Comparing methods with experiment: lattice thermal conductivity at 300 K

### Ca2RuO4 (Pbca)
| source | value | notes |
|---|---|---|
| lab | 5.1 W/(m K) | thermal conductivity, single crystal, in the basal plane, 295 K |
| lab | 1.8 W/(m K) | thermal conductivity, single crystal, along c, 295 K, time-domain thermoreflectance |
| r²SCAN | 6.7 W/(m K) | calculated |

### Cu2ZnSnS4 (I-42m)
| source | value | notes |
|---|---|---|
| lab | 3 W/(m K) | thermal conductivity, 300 K, measured total conductivity of a poor electrical conductor |
| Boltzmann equation in r2SCAN | 9.84 W/(m K) | calculated |
| PET-MAD-S 1.6 (machine-learned potential) | 7.642 W/(m K) | calculated |
| PBEsol | 13.24 W/(m K) | calculated |
| PET-OMat-S (machine-learned potential) | 8.41 W/(m K) | calculated |
| r²SCAN | 9.805 W/(m K) | calculated |

### Er2Si2O7 (C2/m)
| source | value | notes |
|---|---|---|
| lab | 4.6 W/(m K) | thermal conductivity, polycrystal, 295 K, steady-state thermoreflectance |
| r²SCAN | 8.5 W/(m K) | calculated |
| Boltzmann equation in r2SCAN | 8.63 W/(m K) | calculated |
| Boltzmann equation in the hybrid HSE06, by the Boltzmann equation in HSE06 | 9.39 W/(m K) | calculated |
| Slack's formula on r2SCAN's elastic constants | 6.6 W/(m K) | calculated |

### Zr3Ni3Sb4 (I-43d)
| source | value | notes |
|---|---|---|
| lab | 4.3 W/(m K) | thermal conductivity, polycrystal, 295 K, measured total thermal conductivity |
| lab | 4.588 W/(m K) | thermal conductivity, 300 K |
| Slack's formula on r2SCAN's elastic constants | 6.4 W/(m K) | calculated |
| Boltzmann equation in r2SCAN | 3.82 W/(m K) | calculated |
| Boltzmann equation in the hybrid HSE06, by the Boltzmann equation in HSE06 | 4.46 W/(m K) | calculated |
| r²SCAN | 3.9 W/(m K) | calculated |
| Boltzmann equation in PBEsol | 4.54 W/(m K) | calculated |

### low albite (NaAlSi3O8)
| source | value | notes |
|---|---|---|
| lab | 2.31 W/(m K) | thermal conductivity, albite, 298 K, natural mineral, Ab99An1 |
| lab | 2.2 W/(m K) | thermal conductivity, albite, 298 K, average of literature measurements, mostly 20-35 C |
| lab | 2.37 W/(m K) | thermal conductivity, albite, average over directions |
| lab | 2.3 W/(m K) | thermal conductivity, albite |
| r²SCAN | 1.9 W/(m K) | calculated |

### MgF2 (P42/mnm)
| source | value | notes |
|---|---|---|
| lab | 14.6 W/(m K) | thermal conductivity, polycrystal, Irtran 1 |
| lab | 15 W/(m K) | thermal conductivity, 293 K |
| Boltzmann equation in PET-MAD, on a structure that the potential relaxed and DFT didn't, by the Boltzmann equation in a learned potential | 22.75 W/(m K) | calculated |

### half-Heusler TaFeSb
| source | value | notes |
|---|---|---|
| lab | 8.8 W/(m K) | thermal conductivity, polycrystal, 295 K, laser flash |
| r²SCAN | 30.84 W/(m K) | calculated |
| PET-OMat-S (machine-learned potential) | 23.35 W/(m K) | calculated |
| Boltzmann equation in r2SCAN | 31.01 W/(m K) | calculated |
| PET-OMat-S+D3(BJ) (machine-learned potential) | 27.31 W/(m K) | calculated |
| PBEsol | 28.92 W/(m K) | calculated |

### hexagonal GaS
| source | value | notes |
|---|---|---|
| lab | 10 W/(m K) | thermal conductivity, single crystal, in the basal plane, 295 K, steady-state heat flow |
| PET-OMat-S+D3(BJ) (machine-learned potential) | 21.41 W/(m K) | calculated |
| r2SCAN+D3(BJ) | 26.38 W/(m K) | calculated |
| Boltzmann equation in the hybrid HSE06+D3, by the Boltzmann equation in HSE06 | 27.17 W/(m K) | calculated |
| Boltzmann equation in r2SCAN+rVV10 | 28.22 W/(m K) | calculated |
| r2SCAN+rVV10 | 27 W/(m K) | calculated |

### B1 HfC
| source | value | notes |
|---|---|---|
| lab | 22.2 W/(m K) | thermal conductivity, cubic |
| lab | 22.15 W/(m K) | thermal conductivity, rock salt |
| lab | 22 W/(m K) | thermal conductivity |
| r²SCAN | 72 W/(m K) | calculated |

### Cu2CoSnSe4 (I-42m)
| source | value | notes |
|---|---|---|
| lab | 1.6 W/(m K) | thermal conductivity, polycrystal, 97% dense, 298 K, laser flash with Dulong-Petit heat capacity |
| r²SCAN | 7.5 W/(m K) | calculated |

### BeAl2O4 (Pnma)
| source | value | notes |
|---|---|---|
| lab | 0.23 W/(cm K), or 23 W/(m K) | thermal conductivity, olivine, single crystal |
| Boltzmann equation in PET-MAD, on a structure that the potential relaxed and DFT didn't, by the Boltzmann equation in a learned potential | 26.12 W/(m K) | calculated |

### tolbachite (CuCl2)
| source | value | notes |
|---|---|---|
| lab | 5.4 W/(m K) | thermal conductivity, monoclinic, polycrystal, 298 K |
| r2SCAN+rVV10 | 5.2 W/(m K) | calculated |